[HISS] TiIrGe [Pnma]: calculated bandgap energy = 0.00 eV [measured: band gap 0 eV (a metal, no gap)]
[HSE06] CaInAlSe4 [I-4, tetragonal], (100) in-plane biaxial strain of -2%: cell volume per atom = 29.1 Å³ per atom
[MACE-MPA-0+D3(BJ) (machine-learned potential)] Ga3SbSe2Te4 [Pm, monoclinic] (remark: doubtful: it relaxed to a cell whose proportions differ from the given one's by over 8%): lowest q = 0 optical phonon frequency ν_opt (minus sign if imaginary) = -59.76 cm^-1
[LDA] Ca5Se2I6 [C2/m, monoclinic] (remark: doubtful: it includes the strain energy of another functional's geometry): formation energy per atom = -1.94 eV/atom
[HSE06] Cu4Cd3GeBi4 [P-43m, cubic]: calculated bandgap energy = 0.00 eV
[BEEF-vdW] Hg3Zn4Te7 [Cm, monoclinic]: calculated direct gap E_g,dir = 0.237 eV
[MS-PBEl] lithium persulfide (LiS) [P63/mmc, hexagonal], (0001) in-plane biaxial strain of +1.5%: calculated direct gap E_g,dir = 1.807 eV
[r2SCAN+SOC] Zr2RuGe2 [P4/mbm, tetragonal], +0.5% uniaxial strain parallel to [110]: calculated bandgap energy = 0.00 eV
[LAK] ordered Zn0.5Cd0.5S0.5Se0.25Te0.25 [Aem2, orthorhombic] (remark: doubtful: it includes the strain energy of another functional's geometry): configurational energy (C2 ordering taken as zero) = 8.141 meV per atom
[TM] Ti6W5Al [Immm, orthorhombic], -3% uniaxial strain parallel to [100]: electronic density of states near the Fermi level (within about 0.4 eV) = 1.163 states/eV per atom
[PBEsol+D3] ordered SrCaMg0.5Cd0.5P2 [Cm, monoclinic], +1% uniaxial strain parallel to [100]: calculated direct gap E_g,dir = 1.295 eV
[LDA] Co3Ni5Ge4 [P3m1, trigonal]: electronic density of states near the Fermi level (within about 0.4 eV) = 0.777 states/eV per atom
[HSE06] ScAgTe2 [P3m1, trigonal]: calculated bandgap energy = 1.29 eV
[BLYP] Ag2Cu4Ni3Sn3 [P3m1] (remark: doubtful: it includes the strain energy of another functional's geometry): formation energy per atom = 0.24 eV/atom
[r2SCAN+D3(BJ)] Ti2Sn3S5Se5 [Cm, monoclinic]: formation energy per atom = -0.85 eV/atom
[r²SCAN] YbPt5 [P6/mmm], +2.4% uniaxial strain along [0001], other dimensions held (remark: 4f levels left out): calculated bandgap energy = 0.00 eV
[r²SCAN] Cd2InSbO6 [R3]: calculated density = 7.351 g/cm^3, mean distance to the closest neighbouring atom = 2.055 Å, lattice constant a = 5.561 Å, ⟨d⟩ from the Cd site to its 6 NNs = 2.371 Å [measured: Cd2InSbO6 (rhombohedral Mg3TeO6 type, R-3): density 7.01 g/cm³ (X-ray density)]
[r²SCAN] Mg2CdSn3O6 [Cm, monoclinic]: direction-averaged hole mass m_h (harmonic mean) = 0.830 m₀
[r2SCAN+D3(BJ)] bromoform (CHBr3) [P63], at 4.5 GPa (remark: without LO-TO splitting): highest Γ-point phonon frequency = 3181 cm^-1
[EAM (force field)] Al2Mo5 [R-3m, rhombohedral]: C44 = 70.70 GPa, ν_VRH = 0.309, longitudinal sound speed in the polycrystalline material = 5.837 km s⁻¹, speed of sound (shear waves, polycrystal) = 3.067 km s⁻¹, Θ_D (elastic) = 404.0 K
[r²SCAN] NaZn2AlSe4 [I-42m, tetragonal] (remark: without LO-TO splitting): highest Γ-point phonon frequency = 361 cm^-1
[PBEsol] Sr3Nb2O8 [R-3m, rhombohedral]: calculated bandgap energy = 4.20 eV
[TM] Li2MgNi3H9 [P-3m1], +1.5% biaxial strain in the (0001) plane: electronic density of states near the Fermi level (within about 0.4 eV) = 0.144 states/eV per atom
[PET-OMAD-S (machine-learned potential)] BiTe [P63/mmc]: cell volume per atom = 31.6 Å³ per atom [measured: BiTe (P-3m1): volume 33.94 Å³/atom (diffraction)]
[WC] FeAlGe [I4mm, tetragonal]: electronic density of states near the Fermi level (within about 0.2 eV) = 0.280 states/eV per atom, mean Fermi velocity ⟨v_F⟩ = 4.225 10⁵ m/s, spin polarisation in the vicinity of the Fermi level = 54.54 %, highest spin magnetic moment among all atomic sites = 1.066 μB
[PBEsol] WCo4Pd4 [Cm]: calculated bandgap energy = 0.00 eV
[GW (G₀W₀@r2SCAN)] C22H24S2 [P-1, triclinic], pressure: 2 GPa: calculated direct gap E_g,dir = 4.278 eV
[PBEsol+U] Mg2MoInO6 [R3, rhombohedral], (0001) in-plane biaxial strain of +2%: net magnetization = 0.10 μB per atom
[PET-OMat-S (machine-learned potential)] PtGe [P63/mmc]: bulk modulus B = 127 GPa
[PET-MAD-S 1.6 (machine-learned potential)] PbTi3O7 [P21/m, monoclinic], -3% uniaxial strain parallel to [100]: cell volume per atom = 12.0 Å³ per atom
[r²SCAN] Cs2CrClBr5 [I4mm, tetragonal], FM spin arrangement: cell volume per atom = 33.3 Å³ per atom
[PBEsol+DMFT] Ti2HfMoSe8 [Cm, monoclinic]: calculated bandgap energy = 0.00 eV